First-principles data

DFT (PBEsol) gives L10 iron platinum (P4/mmm) a volume of 13 Å³/atom. Experimentally, FePt (P4/mmm) has a volume of 13.80 Å³/atom (diffraction).